Computed values

## monoclinic ordered Ta$_{0.5}$Nb$_{1.5}$CoSi$_2$ [C2, no. 5]
optB86b-vdW results
cell volume per atom: 14.1 A^3/atom

## Cs3RbOCl2 [Immm]
PBEsol results
remark: without LO-TO splitting
highest-frequency Γ mode without LO–TO splitting: 213 cm-1

## Ba2CuPd3Zn4 [C222]
PET-OMat-S (machine-learned potential) results
remark: without LO-TO splitting
highest-frequency Γ mode without LO–TO splitting: 181 cm-1

## FeIr2Zn [P4/mmm]
PBEsol results
remark: not the ground state
cell volume per atom: 13.0 A^3/atom

## orthorhombic magnesium cobalt oxide (MgCoO$_2$) [Pmmm, no. 47]
PBEsol results
cell volume per atom: 9.1 A^3/atom

## Pt3Ni4 [Immm], spins alternating (110) planes
PBEsol results
N(E) within ~0.4 eV of E$_F$: 1.887 states/eV per atom
largest single-site spin moment (m$_{max}$): 0.000 μB
relative energy E$_{rel}$ (FM-initialized state taken as zero): 32.35 meV per Ni atom

## trigonal calcium magnesium arsenide (CaMg$_5$As$_4$) [P$\bar{3}$m1, no. 164], +2% biaxial strain in the (0001) plane, other dimensions held
LDA results
orientationally averaged effective hole mass (harmonic average): 0.184 m₀
strain energy: 7.826 meV per atom
mean in-plane stress (negative in compression): 2.842 GPa

## C20H14S2 [P21/c], at 3 GPa
HSE06+D3 results
cell volume per atom: 8.7 A^3/atom
experiment: C20H14S2 (P21/c) at ambient pressure: volume 10.11 Å³/atom (93 K, diffraction)

## orthorhombic platinum lead germanide (Pt$_{10}$PbGe) [Pmmm, no. 47]
PET-MAD-S 1.6 (machine-learned potential) results
remark: without LO-TO splitting
highest-frequency Γ mode without LO–TO splitting: 187 cm-1

## HfPd [P4/nmm], +3% biaxial strain in the (110) plane
PBEsol results
N(E) within ~0.2 eV of E$_F$: 0.911 states/eV per atom
⟨v$_F$⟩: 2.437 10⁵ m/s
strain energy: 26.09 meV per atom
mean in-plane stress (negative in compression): 7.669 GPa

## Co2Pd8Ga [C2/m]
r2SCAN results
remark: doubtful: it includes the strain energy of another functional's geometry
formation energy: -0.17 eV atom⁻¹

## monoclinic C$_{10}$H$_8$I$_2$N$_2$Ni [C2/c, no. 15]
rVV10 results
remark: doubtful
orientationally averaged effective hole mass (harmonic average): 4.680 m₀